Computed values

At the PET-OMat-S (machine-learned potential) level, PdAu2 (Cmcm) shows a volume per atom of 17.0 Å3/atom.
At the r2SCAN level, Zn2SSe (P3m1) (+1% biaxial strain in the (11-20) plane) shows a calculated energy gap of 1.89 eV.
At the TPSS level, KYS2 (R-3m) shows a calculated energy gap of 2.48 eV. When KYS2 (R-3m) is measured, the band gap is 4.01 eV (doped, band edge in photoluminescence excitation).
At the r2SCAN level, Sn$_{2}$HfBa$_{3}$O$_{9}$ (P4/mmm, #123) shows a volume per atom of 14.2 Å3/atom.